| Formula | Symmetry | System | experimental value | Functional | Remark | Result |
|---|---|---|---|---|---|---|
| rhombohedral perovskite cesium triiodogermanate | - | biaxial ε_∥ = -1%, (11-20) plane | - | GGA-PBEsol | doubtful | static dielectric constant 23.1 |
| L12 LuAl3 | Pm-3m | +1% biaxial strain in the (001) plane | - | PET-OMAD-S (machine-learned potential) | without LO-TO splitting | top zone-centre optical mode 245 cm⁻¹ |
| Sr2HfZrO6 | Pmm2 | - | - | GGA-PBE | doubtful | orientationally averaged effective hole mass (harmonic average) 1.404 m_0 |
| Br2 Co1 S2 V1 | - | 2D slab | - | HSEsol | - | theoretical electronic band gap 0.00 eV |
| ordered Si0.5Ge0.25Sn0.25 | R3m | uniaxial strain ε = -1.5% along [11-20] | - | GGA-PBE | - | DOS within ~0.2 eV of E_F 0.070 states/eV per atom; E_strain 1.810 meV per atom; uniaxial stress (+ tensile, − compressive) -1.460 GPa |
| Cu1 Ga1 Ni4 Se8 | F-43m | biaxial ε_∥ = -1.5%, (110) plane | - | GGA-PBEsol | - | theoretical electronic band gap 0.00 eV |
| B4 Cd1 Sn1 | Pmmm | - | - | PET-MAD-S 1.6 (machine-learned potential) | doubtful: it relaxed to a cell whose proportions differ from the given one's by over 8% | lowest ω_opt(Γ) (< 0 if imaginary) -81.01 cm⁻¹ |
| Hg1 S1 Te1 Zn1 | P4/mmm | - | - | MACE-MPA-0 (machine-learned potential) | without LO-TO splitting | top zone-centre optical mode 203 cm⁻¹ |
| TaNb3VN5 | Cm | -2.4% biaxial strain in the (001) plane | - | GGA-PBEsol | - | volume per atom 9.9 Å^3/atom |
| ordered Zr0.5Ti0.5O2 | P2/c | - | - | GGA-PBEsol | - | volume per atom 12.7 Å^3/atom |
| B1 In1 P2 | P3m1 | - | - | DFT-LDA | - | DOS within ~0.2 eV of E_F 0.105 states/eV per atom |
| N3 Nb1 Ta1 Zr1 | Imm2 | biaxial ε_∥ = +1.2%, (001) plane | - | r2SCAN meta-GGA | - | cell parameter a 3.184 angstrom; b-axis lattice constant 4.495 angstrom; lattice constant c 9.479 angstrom; density 9.967 g/cm3; average nearest-neighbor distance 2.211 angstrom; d_min(N–first shell) 2.163 angstrom |
| CdGeAs2 | Pmm2 | - | - | GGA-PBEsol | - | DOS within ~0.4 eV of E_F 0.231 states/eV per atom; configurational energy (I-42d ordering taken as zero) 62.70 meV per atom |
| CrB4 | Pnnm | - | - | GGA-PBE | - | E_f -0.31 eV atom⁻¹ |
| LuAgZnP2 | P3m1 | +2% uniaxial strain along [0001] | - | SevenNet-0+D3(BJ) (machine-learned potential) | - | E_strain 2.004 meV per atom; uniaxial stress (+ tensile, − compressive) 1.762 GPa |
| C3 Si1 | P3m1 | - | - | GW (G0W0 from PBE) | - | theoretical E_g (direct) 4.544 eV |
| Eu1 Pb3 | Pm-3m | - | volume 29.74 Å³/atom (diffraction) | GGA-PBEsol | not the ground state | volume per atom 28.5 Å^3/atom |
| hafnium germanate | P-4m2 | - | - | HSE06@PBE | - | theoretical E_g (direct) 2.370 eV |
| TaReS2Se2 | P3m1 | - | - | vdW-DF-C09 | doubtful: it includes the strain energy of another functional's geometry | E_f -0.70 eV atom⁻¹ |
| α-titanium | P6_3/mmc | biaxial ε_∥ = +2.4%, (0001) plane | - | GGA-PBEsol | - | DOS within ~0.2 eV of E_F 1.094 states/eV per atom; average electron speed at the Fermi level 2.658 10⁵ m/s; E_strain 9.797 meV per atom; average in-plane stress (tensile positive) 4.602 GPa |
| GaSbP6 | R3m | -2% biaxial strain in the (0001) plane | - | GGA-PBEsol | - | DOS within ~0.2 eV of E_F 0.223 states/eV per atom; E_strain 6.687 meV per atom; average in-plane stress (tensile positive) -2.789 GPa |
| O6 Pb2 Sc1 Ta1 | Pmm2 | biaxial ε_∥ = +0.5%, (001) plane | - | GGA-PBEsol | - | cell parameter a 4.032 angstrom; b-axis lattice constant 8.156 angstrom; lattice constant c 4.143 angstrom; density 8.971 g/cm3; average nearest-neighbor distance 2.053 angstrom; d_min(Sc–first shell) 1.987 angstrom |
| platinum | - | - | C44 76.5 GPa (single crystal, 300 K), Poisson's ratio 0.39 (298 K, annealed), longitudinal speed of sound 4.075 km/s (298 K), transverse speed of sound 1730 m/s, or 1.73 km/s (293 K), Debye temperature 220 K (calorimetric, from heat capacity at moderate temperatures) | AM05 | - | elastic modulus C44 82.10 GPa; Poisson's ratio from the Hill-averaged bulk and shear moduli 0.392; isotropic aggregate V_P 4.210 km s⁻¹; speed of sound (shear waves, polycrystal) 1.777 km s⁻¹; elastic Debye temperature θ_D 243.1 K |
| Co1 Ho8 In3 | P6_3mc | - | - | GGA-PBE | - | E_f -0.36 eV atom⁻¹ |
| alpha-hafnium metal | - | - | shear modulus 55.8 GPa (hcp), Young's modulus 138 GPa (hcp, 294 K), C11 188.1 GPa (hexagonal, single crystal, 298 K), C12 77 GPa (hexagonal, single crystal, 298 K) | r2SCAN meta-GGA | - | DOS within ~0.2 eV of E_F 0.658 states/eV per atom; average electron speed at the Fermi level 4.652 10⁵ m/s; G_VRH 64.09 GPa; aggregate Young's modulus Y (VRH) 161.8 GPa; elastic modulus C11 197.0 GPa; elastic modulus C12 74.43 GPa |
| Se1 Sn3 Te3 Zn1 | R3m | - | - | AM05 | - | volume per atom 37.2 Å^3/atom |
| cubic perovskite monostrontium ruthenate | - | - | SrRuO3 (perovskite, Pnma): ordered moment 1.4 μB (for Ru, neutron diffraction) | GGA-PBEsol | doubtful | maximum local spin moment 0.925 Bohr magnetons |
| Hf2 N6 Nb1 Ti3 | C2/m | - | - | r2SCAN meta-GGA | - | volume per atom 10.5 Å^3/atom |
| magnesium germanium nitride | R3m | - | - | PET-OMAD-S (machine-learned potential) | - | elastic modulus C44 49.65 GPa |
| HfTiB2 | P21/m | - | - | PET-OMat-S (machine-learned potential) | - | lowest ω_opt(Γ) (< 0 if imaginary) 150.6 cm⁻¹ |
| cubic double perovskite barium zinc tungstate | - | uniaxial strain ε = -2.4% along [110] | unstrained Ba2ZnWO6 (Fm-3m): highest zone-centre phonon 822 cm⁻¹ (powder, Raman) | GGA-PBEsol | without LO-TO splitting | top zone-centre optical mode 821 cm⁻¹ |
| potassium orthostannate | P-1 | biaxial ε_∥ = -0.5%, (001) plane | - | HSE06@PBE | - | theoretical E_g (direct) 4.160 eV |